First-principles data

beta-tetrabromosilane (ε_[001] = -0.75%, uniaxial) was studied in PET-MAD-S 1.6+D3(BJ) (machine-learned potential), where its volume equals 33.1 Å³ per atom. Experiment gives unstrained SiBr4 (P21/c) a volume of 33.91 Å³/atom (147 K, diffraction).
orthorhombic MgGeN2 (space group Pna21) was studied in HSE06@PBE, where its calculated smallest direct gap equals 4.093 eV. Measurements on MgGeN2 (Pna21) find a band gap of 4.28 eV (film, optical transmittance).
RhMg (space group Pm-3m) (on the lattice of RhAl) was studied in GGA-PBEsol, where its density of states within about 0.2 eV of the Fermi level equals 0.550 states/eV per atom.
Within r2SCAN+D3(BJ), Sc3Ga2AlN6 (space group Cm, monoclinic) is found to have a mean electron effective mass of 0.35 electron masses.
VCuBr2F (space group P2/m, monoclinic) (at 2.5 GPa) was studied in LDA, where its volume equals 18.0 Å³ per atom.
HfTaNb2N4 (space group P2/m, monoclinic) (at 5 GPa) was studied in GGA-PBE, where its density of states within about 0.2 eV of the Fermi level equals 0.397 states/eV per atom.
V6AlSb (space group Pm-3, cubic) was studied in GGA-PBE, where its formation energy equals -0.16 eV per atom.
Within GGA-PBEsol, Ga3AlN2P2 (space group Cm) (-1.6% uniaxial strain along [010]) is found to have a volume of 15.1 Å³ per atom.
Within GGA-PBE, Li2CoMn3O8 (space group R-3m, rhombohedral) (+3% axial strain along [11-20] at fixed cross-section) is found to have a largest spin moment on one atom of 2.280 μB, an energy relative to the unstrained cell of 6.457 meV/atom and a uniaxial stress, positive in tension of 7.001 GPa.
Within r²SCAN, Sr4RhTaO8 (space group C2/m, monoclinic) ([100], [010] shear strain component = +2.25%) is found to have a calculated smallest direct gap of 1.353 eV.
An isolated sheet of indium(II) telluride (InTe) (+0.5% in-plane biaxial strain) was studied in GLLB-SC, where its mean electron effective mass equals 0.16 electron masses.
SnTeO4 (space group Cmmm) was studied in GGA-PBE, where its mean electron effective mass equals 0.44 electron masses.
Within SCAN, aluminium sulphide (Al2S3) (space group P61, hexagonal) (at 2 GPa) is found to have a calculated band gap of 3.44 eV. Experimentally, Al2S3 (P61) at ambient pressure has a band gap of 4.1 eV.
Within GGA-PBEsol, TiGeO4 (space group F-43m, cubic) (at 6 GPa) is found to have a lowest optical phonon at the zone centre (negative if imaginary) of -147.9 cm⁻¹.
Within PET-OMat-S (machine-learned potential), TbYNi4 (space group F-43m) (+1% biaxial strain in the (001) plane) is found to have a volume of 15.4 Å³ per atom.
Within GGA-PBEsol, NiWMo2 (space group Cmm2, orthorhombic) (+1.6% axial strain along [100] at fixed cross-section) is found to have a mean distance to the nearest neighbour of 2.572 Å, a shortest distance from Ni to its first shell of neighbours of 2.536 Å and a longest distance from Ni to its first shell of neighbours of 3.270 Å.
Within r²SCAN, Mg2CdWSe6 (space group Imm2, orthorhombic) is found to have a density of 4.412 g/cm³, a mean distance to the nearest neighbour of 2.465 Å, a lattice constant a of 7.806 Å, a lattice constant b of 8.083 Å, a lattice constant c of 9.767 Å and a mean distance from the Se site to its first shell of neighbours of 2.658 Å.
W2Cr (space group P-3m1, trigonal) was studied in GGA-PBEsol, where its density of states within about 0.2 eV of the Fermi level equals 0.877 states/eV per atom.
Within GGA-PBE, yttrium orthochromite (YCrO3) (space group R-3c, rhombohedral) is found to have a density of 5.662 g/cm³, a mean distance to the nearest neighbour of 2.024 Å, a lattice constant a of 5.470 Å, a lattice constant c of 12.83 Å and a mean distance from the Y site to its 3 nearest neighbours of 2.222 Å. Experiment gives YCrO3 (perovskite, Pnma) a density of 5.746 g/cm³ (from unit-cell volume).
An isolated sheet of HfSSe was studied in GGA-PBEsol, where its mean electron effective mass equals 0.32 electron masses.
wurtzite GaAs (space group P63mc) (+3% biaxial strain in the (0001) plane, other dimensions held) was studied in MACE-MPA-0 (machine-learned potential), where its energy relative to the unstrained cell equals 18.94 meV/atom and its mean in-plane stress, positive in tension equals 3.885 GPa.
Within PET-OMAD-S (machine-learned potential), Ga2Al4NP5 (space group P3m1, trigonal) is found to have a shear modulus (Hill average) of 39.12 GPa, a Young's modulus (Hill average) of 102.1 GPa, an elastic constant C11 of 135.7 GPa, an elastic constant C12 of 68.06 GPa, an elastic constant C13 of 50.23 GPa and an elastic constant C33 of 182.3 GPa.
Within GGA-PBEsol, PbSn3O8 (space group Cmmm, orthorhombic) (remark: doubtful: the gap is so narrow that the bands may be crossed or inverted) is found to have a calculated smallest direct gap of 0.122 eV.
NbWAl10 (space group P312, trigonal) was studied in r²SCAN, where its volume equals 15.5 Å³ per atom.